[DFT (r2SCAN)] I3La5O18Sr2Th5 in No. 63: rigidity modulus = 27 GPa, Young's modulus = 69 GPa
[DFT (r2SCAN)] Ni3CoO6 in R3, (01-12) surface, slab: large: ΔE_F* (r2SCAN) = 0.44 eV
[DFT (r2SCAN)] CuKP2S6 in No. 140: mean atomic volume = 24.5 A^3/atom
[the study of doping limits (r2SCAN+rVV10, against HSE06's band edges)] Al2S2Si in No. 164: p-type pinning energy relative to the VBM = -0.88 eV
[hybrid DFT (HSE06)] ordered AcIn0.5Al0.5O3 in No. 148: calculated min. direct gap = 5.58 eV
[r2SCAN+rVV10] tetradymite-type Bi2Se2Te: mean atomic volume = 31.0 A^3/atom; vs expt.: volume 29.43 Å³/atom (diffraction)
[DFT (r2SCAN)] Ta2ZnN in P-3m1, (0001) surface (remark: on (0001), nearest to Zn): r2SCAN activation energy for H2O dissociation from the gas phase = 0.44 eV, r2SCAN activation energy for dissociation of adsorbed H2O = 0.87 eV, r2SCAN transition-state energy for H2O dissociation = 0.44 eV
[hybrid DFT (HSE06)] Pt15RuAsS15 in P1: calculated VBM–CBM gap = 0.97 eV
[hybrid DFT (HSE06)] RbScF4 in Cmc21: calculated min. direct gap = 8.70 eV
[DFT (r2SCAN)] TaMo3N6 in P63/mcm: E_f = -0.76 eV/atom
[r2SCAN+rVV10] Bi3S4SbSe4 in No. 8, (311) surface plane: surface energy γ = 0.46 J/m²
[r2SCAN+rVV10] As3In4S in No. 121: bulk elastic modulus = 53 GPa
[DFT (r2SCAN)] HfN3Ti2 in No. 139: net spin moment = 0.00 μB/atom
[DFT (r2SCAN)] Zr9Ga2C6 in C2/m: calculated VBM–CBM gap = 0.00 eV
[hybrid DFT (HSE06)] antiperovskite Ca3OSn: E_f = -1.67 eV/atom
[DFT (r2SCAN)] LiZr2O3 in P63/mcm: mass density = 6.04 g/cm³, atomization energy per atom = 6.46 eV/atom
[DFT (r2SCAN)] Rb2Pd3Se4 in Fmmm: bulk elastic modulus = 22 GPa
[PBEsol+U+V (U and V by linear response)] GeMn2O6 in No. 136, element: Mn: largest atomic magnetic moment from PBEsol+U+V = 2.70 Bohr magnetons
[r2SCAN+rVV10] Hf3S8Sn2 in No. 55: E_f = -1.39 eV/atom
[DFT (r2SCAN)] Ti3CuSi3 in Cmcm, (113) surface: workfunction = 4.51 eV
[hybrid DFT (HSE06)] CuIn3Se5 in No. 4: calculated VBM–CBM gap = 1.05 eV; vs expt.: CuIn3Se5 (phase not stated): band gap 1.21 eV (298 K)
[DFT (r2SCAN)] In16PbS16Se7 in No. 5, (10-1) surface plane: surface energy γ = 0.37 J/m²
[DFT (r2SCAN)] Fe7Pd3 in C2/m: E_compound − E_competing phases = 32 meV per atom, Fermi-level density of states = 0.67 per eV per atom
[DFT (r2SCAN)] Mn2Pt3Sb3Th in No. 44: mean atomic volume = 22.6 A^3/atom
[r2SCAN+rVV10] La2O7Pb2 in No. 227: mass density = 8.06 g/cm³, E_compound − E_competing phases = -114 meV per atom, atomization energy per atom = 5.50 eV/atom
[DFT (r2SCAN)] Ga6Rh6Sr5 in No. 229, (211) surface plane: surface energy γ = 0.69 J/m²
[r2SCAN+rVV10] Fe3Se7 in No. 15: mass density = 6.96 g/cm³, E_compound − E_competing phases = 42 meV per atom, atomization energy per atom = 3.63 eV/atom
[DFT (r2SCAN)] LiNa2NbO12Si4 in No. 4: mass density = 3.22 g/cm³, E_compound − E_competing phases = 32 meV per atom, atomization energy per atom = 5.96 eV/atom
[DFT (r2SCAN)] Al4GaO16Sc5Zn in No. 12: E_f = -3.31 eV/atom
[r2SCAN+rVV10] NSbThZn in No. 129: E_f = -1.20 eV/atom
[r2SCAN+rVV10] Ga3BO6 in Pnma, (101) surface: ionization energy = 7.30 eV
[DFT (r2SCAN)] N17Nb5O4Ti14 in No. 156: mean atomic volume = 10.2 A^3/atom